Calculated properties

Ru2Ge3 [I4/mmm] | PBEsol | volume 14 Å³/atom; vs measured: Ru2Ge3 (Pbcn): volume = 15.11 Å³/atom (diffraction)